| Formula | Symmetry | Functional | Heat of formation [eV atom⁻¹] | measured |
|---|---|---|---|---|
| LiRh | P6̄m2, #187 | r2SCAN meta-GGA | -0.18 | - |
| V₃Se₂ | I4/mmm, #139 | r²SCAN+rVV10 | -0.64 | - |
| Zn₃Ta₂O₈ | C2/c, #15 | r2SCAN meta-GGA | -2.44 | - |
| Fe₃Ir₅ | Cmmm, #65 | r2SCAN meta-GGA | -0.12 | - |
| CdIn2SnAs4 | I-42m | r2SCAN meta-GGA | -0.29 | - |
| MnCo4Ge6 | I-42m | r2SCAN meta-GGA | -0.07 | - |
| Ca₃MgO₄ | R3̄m, #166 | r2SCAN meta-GGA | -3.09 | - |
| Ag₂HgGeSe₃S | P1, #1 | r²SCAN+rVV10 | -0.25 | - |
| Gd2CoSn4 | Pnma | r2SCAN meta-GGA | -0.52 | - |
| BaZn(BO₃)F | P6̄, #174 | r2SCAN meta-GGA | -2.81 | - |
| FeOBr | Pmmn, #59 | r²SCAN+U+rVV10 | -1.23 | - |
| NiRhAl₂ | P4/mmm, #123 | r2SCAN meta-GGA | -0.90 | - |
| SrRhGe₂ | Cmcm, #63 | r2SCAN meta-GGA | -0.70 | - |
| Ni₂HfSi | Pnma, #62 | r2SCAN meta-GGA | -0.77 | - |
| tetragonal PdO | - | r²SCAN+rVV10 | -0.62 | formation enthalpy = -120 kJ/mol |
| SiNCl | Pca2₁, #29 | r2SCAN meta-GGA | -1.37 | - |
| Nb3Cr3C | Fd-3m | r2SCAN meta-GGA | -0.11 | - |
| CdO | F-43m | HSE06 hybrid DFT | -1.00 | CdO (monteponite, Fm-3m): formation enthalpy = -61.7 kcal/mol (298 K) |
| norrishite (KLiMn₂Si₄O₁₂) | - | r²SCAN+U | -2.76 | - |
| cubic Laves phase HfMo₂ | - | r2SCAN meta-GGA | -0.17 | formation enthalpy = -19.2 kJ/mol (powder, high-temperature direct synthesis calorimetry) |
| V₂Se | P4/nmm, #129 | r²SCAN+rVV10 | -0.54 | - |
| SrLaMnSbO₆ | P2₁, #4 | r2SCAN meta-GGA | -2.64 | - |
| FeCo₅Ge₃ | P6₃/mcm, #193 | r2SCAN meta-GGA | 0.01 | - |
| Sr₄Pd₃Ge | Pmm2, #25 | r2SCAN meta-GGA | -0.62 | - |